{"formula": "Li2SnWO6", "sg": "R3", "xc": "DFT-LDA", "remark": "doubtful: it includes the strain energy of another functional's geometry", "formation energy from the elements [eV/atom]": -2.4}
{"formula": "HfSnSi2O8", "sg": "I-4m2", "case": "-3.6% biaxial strain in the (001) plane", "xc": "GGA-PBEsol", "calculated bandgap energy [eV]": 3.3}
{"formula": "rhombohedral BaTiO3", "case": "biaxially strained by -2.4% in the (0001) plane", "xc": "GGA-PBE", "electron effective mass m* [m₀]": 1.04, "measured": "BaTiO3 (P4mm): electron mass 6.5 m_e (n-type)"}
{"formula": "GeSSe", "sg": "P3m1", "xc": "PBE+D3(BJ)", "frequency of the lowest Γ-point optical mode (negative values denote imaginary frequencies) [cm-1]": 22.61}
{"formula": "HfNbN2", "sg": "P-6m2", "xc": "GGA-PBE", "volume per atom [A^3/atom]": 11}
{"formula": "Ti4Ga2CN", "sg": "P-3m1", "xc": "GGA-PBEsol", "crystal density [g cm⁻³]": 5.692, "mean nearest-neighbor separation [angstrom]": 2.252, "unit-cell parameter a [angstrom]": 3.019, "lattice constant c [angstrom]": 13.19, "avg. NN distance at the Ga site (12 neighbors) [angstrom]": 2.900}
{"formula": "HfGeO4", "sg": "Cmmm", "xc": "DFT-LDA", "unit-cell parameter a [angstrom]": 6.454, "unit cell dimension b [angstrom]": 6.576, "lattice constant c [angstrom]": 3.023, "crystal density [g cm⁻³]": 8.157, "mean nearest-neighbor separation [angstrom]": 1.922, "shortest bond length from O to its first coordination sphere [angstrom]": 1.874}
{"formula": "Nb2MnB2", "sg": "P4/mbm", "case": "ferromagnetic (100) planes stacked antiferromagnetically", "xc": "GGA-PBEsol", "DOS within ~0.2 eV of E_F [states/eV per atom]": 0.557, "maximum local spin moment [μ_B]": 0.489, "ΔE vs. FM start [meV per Mn atom]": 1.48}
{"formula": "Ge2Bi2Te5", "sg": "R3m", "xc": "r²SCAN+rVV10", "remark": "doubtful: it includes the strain energy of another functional's geometry", "formation energy from the elements [eV/atom]": -0.1, "measured": "Ge2Bi2Te5 (P-3m1): formation enthalpy -210 kJ/mol (powder, 298 K, EMF of concentration cells)"}
{"formula": "BaSrHfZrO6", "sg": "P2/m", "case": "at 2 gigapascals", "xc": "r²SCAN", "electron effective mass m* [m₀]": 0.53}
{"formula": "CsCl-type RuSi", "case": "+1.2% [001]/[110] shear strain", "xc": "PET-OMat-S (machine-learned potential)", "strain-induced change in total energy [meV atom⁻¹]": 0.494, "shear stress component [GPa]": 1.044}
{"formula": "WHfSTe3", "sg": "P3m1", "xc": "optB88-vdW", "formation energy from the elements [eV/atom]": -0.6}
{"formula": "PbCaSn2O6", "sg": "P4/mmm", "xc": "GGA-PBE", "unit-cell parameter a [angstrom]": 4.095, "lattice constant c [angstrom]": 8.194, "crystal density [g cm⁻³]": 7.017, "mean nearest-neighbor separation [angstrom]": 2.208, "shortest bond length from Sn to its first coordination sphere [angstrom]": 2.027, "maximum first-shell bond length around tin [angstrom]": 2.070}
{"formula": "GaAlNP", "sg": "Pmm2", "case": "-0.5% [100] uniaxial strain", "xc": "DFT-LDA", "remark": "doubtful: it includes the strain energy of another functional's geometry", "strain-induced change in total energy [meV atom⁻¹]": -1.114}
{"formula": "PbFCl-type ZrOS", "case": "biaxially strained by -1.5% in the (001) plane", "xc": "PET-OMat-S (machine-learned potential)", "strain-induced change in total energy [meV atom⁻¹]": 5.618, "average in-plane normal stress (+ tensile, − compressive) [GPa]": -4.464}
{"formula": "Ni2GeSi", "sg": "Pmn2_1", "case": "+2% [010] uniaxial strain", "xc": "PET-OMat-S (machine-learned potential)", "volume per atom [A^3/atom]": 13}